How well do first-principles methods describe AuSeCl7 (P21/c)?

Volume: calculated: r2SCAN+rVV10 26.58 Å³/atom | measured: 27.64 Å³/atom (diffraction)